Computed values

Crystal & Symmetry & System & Functional & Remark & Result & lab value \\
\hline
WMoO6 & P21/m & -1% biaxial strain in the (001) plane & SevenNet-0 (machine-learned potential) & - & V/N 14.4 A^3/atom & - \\
Ga2InSb3 & P3m1, trigonal & - & DFT (LDA) & - & bulk modulus B 51 GPa & - \\
Ge2N2O & Cmc21 & - & vdW-DF-C09 & - & hole effective mass m_h* harmonically averaged over directions 1.473 m₀ & - \\
VTaO5 & Pnma, orthorhombic & -3.6% biaxial strain in the (001) plane, other dimensions held & DFT-PBEsol & doubtful & hole effective mass m_h* harmonically averaged over directions 1.783 m₀ & - \\
orthorhombic TaLaO4 & - & +3.6% shear strain between [100] and [010] & DFT-PBE & - & strain energy per atom 2.891 meV atom⁻¹; τ 1.839 GPa & - \\
Nb2LiKO6 & R3, rhombohedral & -3% biaxial strain in the (0001) plane, other dimensions held & HSE06@PBE & - & calculated lowest direct bandgap 6.046 eV & - \\
Zn2PI & P3m1 & - & PBE+D3(BJ) & - & average electron effective mass 0.18 m₀ & - \\
ordered Hf0.5Zr0.5Se2 & R-3m, rhombohedral & +1% biaxial strain in the (0001) plane, other dimensions held & DFT-PBEsol & - & average nearest-neighbour interatomic distance 2.662 Å; shortest bond length from Hf to its first coordination sphere 2.642 Å; largest Hf–ligand distance in the first coordination shell 2.904 Å & - \\
rhombohedral β-CuCNS & - & - & PBE+D3 & - & calculated electronic band gap 2.11 eV & band gap 3.6 eV (beta, hexagonal (rhombohedral), powder, UV-visible absorption) \\
Zr5C2N3 & R-3m, rhombohedral & - & MACE-MPA-0 (machine-learned potential) & - & lowest Γ-point phonon frequency excluding acoustic modes (imaginary reported as negative) 99.29 cm^-1 & - \\
Al6CuAg2NiCo2 & Pmm2, orthorhombic & - & MACE-MPA-0 (machine-learned potential) & - & Hill shear modulus 40.52 GPa; polycrystalline Young's modulus (Hill) 110.2 GPa & - \\
AlCo2Mo & P4/mmm, tetragonal & - & DFT (LDA) & doubtful & magnetic moment 0.00 Bohr magnetons per atom & - \\
SrAu5 & P6/mmm & - & DFT-r2SCAN & doubtful & lattice parameter c 4.607 Å & a = 5.627, c = 4.616 Å (diffraction) \\
Ga2InN3 & P3m1, trigonal & -2.4% uniaxial strain along [1-100] & DFT-PBEsol & - & V/N 12.6 A^3/atom & - \\
MoReS2Se2 & P3m1, trigonal & - & LDA+SOC & doubtful: it includes the strain energy of another functional's geometry & ΔH_f -0.59 eV/atom & - \\
ZnI2O6 & P2_1, monoclinic & +1.5% biaxial strain in the (001) plane & DFT-r2SCAN & - & a-axis lattice constant 5.579 Å; lattice parameter b 5.196 Å; lattice parameter c 9.321 Å; ρ_calc 5.104 g/cm3; average nearest-neighbour interatomic distance 1.845 Å; shortest bond length from O to its first coordination sphere 1.819 Å & ZnI2O6 (P21): a = 10.931, b = 5.126, c = 10.929 Å (single crystal, single-crystal X-ray diffraction, on the paper's own axes); unstrained ZnI2O6 (phase not stated): density 5.063 g/cm³ (278 K) \\